Computed values

- ordered InSe<sub>0.75</sub>S<sub>0.25</sub> [Pmn2<sub>1</sub>], two-dimensional crystal, 2-layer: r2SCAN+D4 (remark: doubtful) electron affinity 4.54 eV
- ordered In<sub>0.5</sub>Al<sub>0.5</sub>N(11-20) surface [P3m1], thickness t = 6.6 Å: PBE0@PBE electron affinity 3.70 eV
- chalcopyrite SnMgAs<sub>2</sub>(110) surface, thickness t = 10.8 Å: DFT-r2SCAN electron affinity 4.34 eV
- PtSe<sub>2</sub>, two-dimensional crystal: DFT-HSE06 electron affinity 4.20 eV
- SnHfO<sub>4</sub>(100) surface [C2/m], thickness t = 5.3 Å: DFT-PBE electron affinity 4.48 eV
- 2H-WS2 [P63/mmc], sheet, 2 layers: rev-vdW-DF2 electron affinity 4.15 eV [experiment: WS2 (R3m): electron affinity = 3.62 eV (film, 1 layer, inverse photoemission with UPS)]
- ordered Ga<sub>0.5</sub>Al<sub>0.5</sub>As(11-20) surface [P3m1], thickness t = 4.0 Å: PBE+D4 electron affinity 3.71 eV
- rock-salt SnTe(110) surface [Fm-3m], thickness t = 4.5 Å: DFT-r2SCAN electron affinity 3.74 eV [experiment: SnTe (cubic, Fm-3m): electron affinity = 4.5 eV (298 K)]
- wurtzite CdS(11-20) surface, thickness t = 6.2 Å: DFT-PBEsol electron affinity 4.05 eV [experiment: CdS (P63mc): electron affinity = 4.5 eV (approximate value)]
- ordered Hf<sub>0.75</sub>Zr<sub>0.25</sub>Se<sub>2</sub> [P2/m], two-dimensional crystal, 2-layer: HSE06@PBE electron affinity 4.75 eV
- half-Heusler ZnLiP(110) surface, thickness t = 18.3 Å: PBE+D3(BJ) electron affinity 2.92 eV
- TiLi<sub>2</sub>F<sub>6</sub>(001) surface [P4<sub>2</sub>/mnm], thickness t = 18.1 Å: DFT-PBEsol electron affinity 3.68 eV
- AlGaNP(11-20) surface [P3m1], thickness t = 7.0 Å: HSE03 electron affinity 3.71 eV
- Al2GaB3N3P3 [P31m], (10-10) surface, 9.6 Å film: PBE0@PBE electron affinity 2.86 eV
- Zn<sub>2</sub>MgO<sub>3</sub>(11-20) surface [P3m1], thickness t = 6.5 Å: DFT-PBE electron affinity 3.89 eV
- AlGa<sub>2</sub>NP<sub>2</sub>(100) surface [Imm2], thickness t = 7.2 Å: DFT-PBE electron affinity 4.57 eV
- Zn2NCl [P3m1], sheet, 1 layer: PBE+D3(BJ) (remark: doubtful) electron affinity 3.49 eV
- orthorhombic GaLaO<sub>3</sub>(100) surface [Pnma], thickness t = 5.5 Å: DFT-PBEsol electron affinity 2.58 eV
- BN [Fmm2], sheet, 2 layers: DFT-r2SCAN electron affinity 1.28 eV [experiment: BN (cubic, F-43m): electron affinity = -0.3 eV]
- RbCs<sub>2</sub>I<sub>3</sub>(110) surface [I4/mmm], thickness t = 15.1 Å: PBE+D3 electron affinity 1.43 eV
- orthorhombic GeS [Pnma], two-dimensional crystal, 3-layer: LDA+SOC electron affinity 3.85 eV [experiment: GeS (Pnma): electron affinity = 4.11 eV (photoemission ionisation energy minus band gap)]
- CdCaBr<sub>4</sub>, two-dimensional crystal: DFT-HSE06 electron affinity 3.69 eV
- layered hexagonal AlN(10-10) surface, thickness t = 11.4 Å: PBE0@PBE electron affinity 2.07 eV [experiment: AlN (P63mc): electron affinity = 1.9 eV]
- ordered GeS<sub>0.5</sub>Se<sub>0.5</sub> [Pmc2<sub>1</sub>], two-dimensional crystal, 3-layer: PBE0@PBE (remark: doubtful) electron affinity 3.28 eV
- Al5P2As3 [I-4m2], (100) surface, 4.0 Å film: r2SCAN+D4 electron affinity 3.53 eV
- CoNaF<sub>4</sub>(010) surface [Cmmm], thickness t = 7.1 Å: DFT-PBEsol electron affinity 7.03 eV
- TlAgTe(010) surface [Pnma], thickness t = 7.3 Å: DFT-r2SCAN electron affinity 3.77 eV
- ordered Cd<sub>0.6</sub>Zn<sub>0.4</sub>S(010) surface [Cm], thickness t = 6.0 Å: r2SCAN+D3(BJ) electron affinity 3.84 eV
- Mg<sub>6</sub>S<sub>3</sub>Te<sub>2</sub>Se(10-10) surface [P31m], thickness t = 19.2 Å: SCAN electron affinity 3.28 eV
- SnGeSi<sub>4</sub>(010) surface [Imm2], hydrogen-terminated film, 6.1 Å thick: DFT (LDA) electron affinity 3.72 eV
- 1T-SnSSe, two-dimensional crystal, 2-layer: DFT (LDA) (remark: doubtful) electron affinity 6.12 eV
- alpha-cristobalite SiO<sub>2</sub>(100) surface, thickness t = 10.1 Å: DFT-PBEsol electron affinity 5.20 eV [experiment: SiO2 (amorphous): electron affinity = 0.9 eV (300 K, approximate)]